DFT results

LDA run on ZnCu₃ (R3̄m) finished: mean density of states in a window of roughly ±0.2 eV centred on EF = 0.272 states/eV per atom, avg. Fermi velocity vF = 10.52 10⁵ m/s
PBEsol run on MgSr (Pm3̄m) finished: volume = 35.3 Å³/atom
PBE run on AlGaInN₃ (P3m1) finished: average electron effective mass = 0.12 m_0
PBE+D3(BJ) run on ScInSe2Te (R3m) finished: volume = 25.8 Å³/atom
PET-OMAD-S (machine-learned potential) run on Ti₂ZrHf₂N₅ (Imm2), (001) plane strained biaxially by +3% finished: strain energy = 26.50 meV/atom, ⟨σ∥⟩ (tension positive) = 12.85 GPa
PBEsol run on ordered Sc₀.₆Al₀.₄N (R3̄m) finished: a = 3.058 Å, unit-cell parameter c = 37.11 Å, density = 4.291 g/cm3, ⟨dNN⟩ = 2.136 Å, smallest first-neighbour distance of scandium = 2.196 Å, maximum first-shell bond length around scandium = 2.199 Å
PET-OMAD-S+D3(BJ) (machine-learned potential) run on AlGa₂ScN₄ (Pm) finished: B0 = 178 GPa
vdW-DF run on alpha-VSr₂O₄ (remark: doubtful) finished: volume = 13.8 Å³/atom; vs observed: volume = 13.22 Å³/atom (diffraction)
r2SCAN+rVV10 run on MoSnS4 (P2/m) finished: formation energy from the elements = -0.58 eV/atom
HSE06+SOC run on AlN (P6₃/mmc) finished: calculated energy band gap = 2.94 eV; vs observed: AlN (wurtzite, P63mc): band gap = 5.9 eV (300 K)
PBE run on GaCuSSe (Cc), (001) plane strained biaxially by +1.5% finished: a = 7.924 Å, cell length b = 7.926 Å, unit-cell parameter c = 6.653 Å, density = 4.809 g/cm3, ⟨dNN⟩ = 2.353 Å, smallest first-neighbour distance of sulfur = 2.303 Å
PBE+rVV10L run on ordered ZnSe₀.₅Te₀.₅ (P3m1) finished: volume = 26.1 Å³/atom
RPBE run on PtIr3Ge4 (Pm) finished: mean density of states in a window of roughly ±0.2 eV centred on EF = 0.331 states/eV per atom
PBE+D3(BJ) run on TiSnN₂Cl₂ (Pmm2) (remark: doubtful) finished: average electron effective mass = 0.79 m_0
PBEsol run on Al2Ga2NP3 (R3m), at 1.5 GPa finished: a = 3.682 Å, unit-cell parameter c = 36.35 Å, density = 3.506 g/cm3, ⟨dNN⟩ = 2.197 Å, smallest first-neighbour distance of gallium = 1.945 Å, maximum first-shell bond length around gallium = 2.334 Å
LDA run on MoNbSe₃Te (P3m1) finished: mean density of states in a window of roughly ±0.2 eV centred on EF = 0.503 states/eV per atom
MACE-MPA-0 (machine-learned potential) run on NiRuNb₂Si₂ (R3̄m) finished: arithmetic mean of the Voigt and Reuss shear moduli = 41.06 GPa, VRH Young's modulus = 111.5 GPa, second-order elastic constant C11 = 169.9 GPa, second-order elastic constant C12 = 103.8 GPa, second-order elastic constant C13 = 108.3 GPa, second-order elastic constant C33 = 204.1 GPa
MACE-MPA-0 (machine-learned potential) run on In₂Zn₂O₅ (P6₃/mmc), (0001) plane strained biaxially by +1% finished: volume = 13.7 Å³/atom
vdW-DF-C09 run on Al₃Ga₃N₄P₂ (Cm) finished: volume = 13.7 Å³/atom
rev-vdW-DF2 run on ordered SnS₀.₅Se₀.₅ (Amm2) finished: volume = 25.5 Å³/atom
PBEsol run on Al₅V₂ (P4/mbm), +0.5% strain applied along the [100] axis finished: unit-cell parameter c = 2.694 Å, density = 3.622 g/cm3, ⟨dNN⟩ = 2.668 Å, smallest first-neighbour distance of aluminum = 2.646 Å, maximum first-shell bond length around aluminum = 2.932 Å, average transverse strain = -0.088 %
PBE run on GaIn₅Sb₆ (C2/m), sheared by +1.2% between the [010] and [001] axes finished: calculated energy band gap = 0.00 eV
TPSS run on Cu2GeP2Cl2 (Fmm2) finished: mean density of states in a window of roughly ±0.2 eV centred on EF = 0.366 states/eV per atom
PBEsol run on YScN2 (P2/m) finished: density = 5.234 g/cm3, ⟨dNN⟩ = 2.337 Å